Calculated properties

## hexagonal BaTiSe₃
r2SCAN+rVV10 results
total magnetic moment per atom: 0.00 Bohr magnetons per atom

## Li₃Ni₄O₈ (space group C2/m, #12)
r2SCAN+U results
volume: 8.8 Å3/atom

## PbBiO₂F (space group P3m1, #156)
rev-vdW-DF2 results
volume: 17.1 Å3/atom

## PON (space group I2₁2₁2₁, #24)
PBE results
ΔEf: -1.10 eV/atom
observed: PON (alloy, I-42d): formation enthalpy = -371.7 kJ/mol (298 K, high-temperature solution calorimetry in sodium molybdate melt)

## RbIF₄ (space group I4/mcm, #140)
r2SCAN+rVV10 results
ρ: 3.93 g/cm3
energy above the convex hull of competing phases: 18 meV per atom
atomisation energy per atom: 3.05 eV/atom

## Fe₃As (space group I4/mmm, #139)
r2SCAN results
largest site-resolved magnetic moment: 2.88 Bohr magnetons
saturation magnetic polarisation Js: 1.91 T
absolute DOS spin polarization at EF: 60 %
min(E_non-FM) − EFM: 84 meV per magnetic atom

## Nb2B3 (space group Cmcm)
r2SCAN results
total magnetic moment per atom: 0.00 Bohr magnetons per atom

## NaNbSe₂ (space group P6₃/mmc, #194)
r2SCAN+rVV10 results
ρ: 5.64 g/cm3
atomisation energy per atom: 4.53 eV/atom

## KVO₃ (space group P2₁, #4)
r2SCAN+rVV10 results
ρ: 2.97 g/cm3
energy above the convex hull of competing phases: 36 meV per atom
atomisation energy per atom: 5.41 eV/atom
observed: KVO3 (orthorhombic, Pbcm): density = 2.848 g/cm³ (calculated from measured cell, X-ray density)

## NaTl₃Be₂F₈ (space group P-3m1, #164)
r2SCAN+rVV10 results
total magnetic moment per atom: 0.00 Bohr magnetons per atom

## SrCaFe₂O₅ (space group P4/mmm, #123)
r2SCAN results
volume: 12.2 Å3/atom

## Cs₂NaOsO₆ (space group Fmm2, #42)
r2SCAN results
computed min. direct gap: 1.48 eV